{"formula": "chalcopyrite ZnSiAs2", "expt.": "thermal conductivity = 14 W/(m K) (300 K)", "xc": "Boltzmann equation in r2SCAN", "off-diagonal share of the lattice thermal conductivity at room temperature from r2SCAN Boltzmann transport [%]": 0.72, "lattice thermal conductivity anisotropy ratio κ_max/κ_min at room temperature (BTE, r2SCAN)": 1.08, "lattice contribution to the thermal conductivity along the least conducting axis at room temperature, calculated by solving the BTE with the r²SCAN functional [W m⁻¹ K⁻¹]": 20.92, "⟨Γ/ω⟩ (phonon BTE, r2SCAN, 300 K) [%]": 0.46, "mean κ_lat at room temperature obtained by solving the phonon Boltzmann equation with r2SCAN force constants [W m⁻¹ K⁻¹]": 22.02, "mean phonon thermal conductivity κ_ph at room temperature and 20 nm grain size calculated with the r2SCAN functional [W m⁻¹ K⁻¹]": 3.71}
{"formula": "InAlSb2", "sg": "I-42d", "xc": "Boltzmann equation in r2SCAN+rVV10", "off-diagonal share of the lattice thermal conductivity at room temperature from r2SCAN Boltzmann transport [%]": 0.68, "lattice thermal conductivity anisotropy ratio κ_max/κ_min at room temperature (BTE, r2SCAN)": 1.13, "lattice contribution to the thermal conductivity along the least conducting axis at room temperature, calculated by solving the BTE with the r²SCAN functional [W m⁻¹ K⁻¹]": 13.63, "⟨Γ/ω⟩ (phonon BTE, r2SCAN, 300 K) [%]": 0.60, "mean κ_lat at room temperature obtained by solving the phonon Boltzmann equation with r2SCAN force constants [W m⁻¹ K⁻¹]": 14.77}
{"formula": "Y2ScN3", "sg": "P-3m1, trigonal", "xc": "Boltzmann equation in r2SCAN", "off-diagonal share of the lattice thermal conductivity at room temperature from r2SCAN Boltzmann transport [%]": 4.04, "lattice thermal conductivity anisotropy ratio κ_max/κ_min at room temperature (BTE, r2SCAN)": 1.07, "lattice contribution to the thermal conductivity along the least conducting axis at room temperature, calculated by solving the BTE with the r²SCAN functional [W m⁻¹ K⁻¹]": 11.26, "⟨Γ/ω⟩ (phonon BTE, r2SCAN, 300 K) [%]": 2.14, "mean κ_lat at room temperature obtained by solving the phonon Boltzmann equation with r2SCAN force constants [W m⁻¹ K⁻¹]": 11.81, "mean phonon thermal conductivity κ_ph at room temperature and 20 nm grain size calculated with the r2SCAN functional [W m⁻¹ K⁻¹]": 6}
{"formula": "Be2Ge2As3P", "sg": "C2, monoclinic", "xc": "Boltzmann equation in r2SCAN", "off-diagonal share of the lattice thermal conductivity at room temperature from r2SCAN Boltzmann transport [%]": 0.00, "lattice thermal conductivity anisotropy ratio κ_max/κ_min at room temperature (BTE, r2SCAN)": 1.04, "lattice contribution to the thermal conductivity along the least conducting axis at room temperature, calculated by solving the BTE with the r²SCAN functional [W m⁻¹ K⁻¹]": 40.35, "⟨Γ/ω⟩ (phonon BTE, r2SCAN, 300 K) [%]": 0.30, "orientationally averaged κ_lat at room temperature from r2SCAN [W m⁻¹ K⁻¹]": 41.3}